Within DFT (PBEsol), Cu3AuZn4 in P4/mmm (remark: without LO-TO splitting) is found to have an ω_max(Γ) of 206 cm^-1.
Within PET-OMAD-S (machine-learned potential), TiB in Pnma, orthorhombic is found to have an atomic volume of 10 Å3/atom. As measured, it has a volume of 10.67 Å³/atom (diffraction).
Within DFT (PBEsol), Y2SiS in P4/mmm (on the lattice of Y2SiSe) is found to have a density of electronic states g(E) within roughly 0.2 eV on either side of the Fermi level of 0.205 states/eV per atom and an average Fermi velocity of 5.547 10⁵ m/s.
CsGaSe2 in C2/c, monoclinic was studied in DFT (PBEsol), where its ε_s equals 9.